Computed values

Formula & Space group & System & Theory & Remark & Volume [Å³/atom] & experiment \\
\hline
orthorhombic VCr$_{3}$W$_{2}$ & Amm2 & - & HSE & - & 13 & - \\
trigonal HfPt$_{2}$SSe$_{5}$ & P3m1 & - & rVV10 & - & 23 & - \\
orthorhombic CaAg & Cmcm & - & HSE & - & 28 & volume 27.22 Å³/atom (diffraction) \\
rhombohedral InSb$_{3}$Se$_{2}$Te$_{4}$ & R3m & - & r2SCAN+D3(BJ) & - & 30 & - \\
orthorhombic TaRh$_{2}$ & Cmmm & - & r2SCAN+SOC & - & 15 & - \\
HfSeH2 & R-3m & -2% biaxial strain in the (0001) plane & HSE06+D3 & - & 12 & - \\
rhombohedral As$_{2}$Se$_{3}$ & R$\bar{3}$m & +1.2% biaxial strain in the (0001) plane & rev-vdW-DF2 & - & 23 & unstrained As2Se3 (P21/c): volume 25.93 Å³/atom (diffraction) \\
orthorhombic HfTaNi$_{4}$Si$_{4}$ & Cmmm & at 20 GPa & HSE & - & 12 & - \\
monoclinic MgHg$_{3}$RhNi & C2/m & at 8 GPa & optB88-vdW & - & 19 & - \\
tetragonal FeCuN & P4/nmm & - & HSE & doubtful & 11 & - \\
tetragonal TaNbW$_{6}$ & P4/mmm & - & LAK & - & 17 & - \\
tetragonal Ba$_{2}$CaRuO$_{6}$ & I4/m & - & r²SCAN & not the ground state; doubtful & 15 & - \\
tetragonal ScAg$_{2}$Ga & P4/mmm & - & HSE & - & 19 & - \\
rhombohedral LuCuSe$_{2}$ & R$\bar{3}$m & - & LDA & - & 26 & - \\
LaSO & Cmce & - & r²SCAN & - & 20 & volume 19.43 Å³/atom (diffraction) \\
tetragonal Sc$_{3}$CuNi$_{2}$ & P4/mmm & - & MACE-MPA-0 (machine-learned potential) & - & 16 & - \\
orthorhombic InGaAlBSb$_{4}$ & P222 & - & r²SCAN & - & 27 & - \\
Na2SrSe2 & P-3m1 & - & PET-MAD-S 1.6 (machine-learned potential) & - & 28 & - \\
trigonal Pb$_{5}$SnS$_{4}$Se$_{2}$ & P$\bar{3}$m1 & +1.2% biaxial strain in the (11-20) plane & r²SCAN & - & 28 & - \\
rhombohedral Mg$_{3}$ZnSTe$_{3}$ & R3m & - & mBEEF & - & 30 & - \\
tetragonal Mg$_{2}$AgInSe$_{4}$ & I$\bar{4}$2m & -0.75% biaxial strain in the (100) plane & GGA-PBEsol & - & 27 & - \\
tetragonal TaCuAg & P4/nmm & - & r²SCAN & - & 16 & - \\
tetragonal InYSn$_{2}$ & P4/mmm & - & SCAN & - & 25 & - \\
monoclinic BaMgPdZn & Cm & - & GGA-PBEsol & - & 26 & - \\
GeO2 & Pnma & - & r²SCAN & - & 10 & GeO2 (P42/mnm): volume 9.20 Å³/atom (diffraction) \\
monoclinic V$_{4}$Cr$_{3}$Fe & C2 & - & r²SCAN & - & 12 & - \\
rhombohedral TaMoCN & R3m & - & optB88-vdW & - & 11 & - \\
tetragonal Ba$_{2}$AgO$_{4}$ & I4/mmm & - & vdW-DF3-opt2 & - & 16 & - \\
rhombohedral In$_{5}$NP$_{2}$As$_{2}$ & R3m & at 4 GPa & HSEsol & - & 23 & - \\
Ni2In2SnSb & P-4m2 & - & HSE & - & 20 & - \\
rhombohedral Rb$_{3}$K$_{3}$TeS$_{2}$Se$_{3}$ & R3 & - & vdW-DF3-opt1 & - & 35 & - \\
LaCeIr2Ga6 & Amm2 & +2% biaxial strain in the (001) plane & GGA-PBEsol & - & 19 & - \\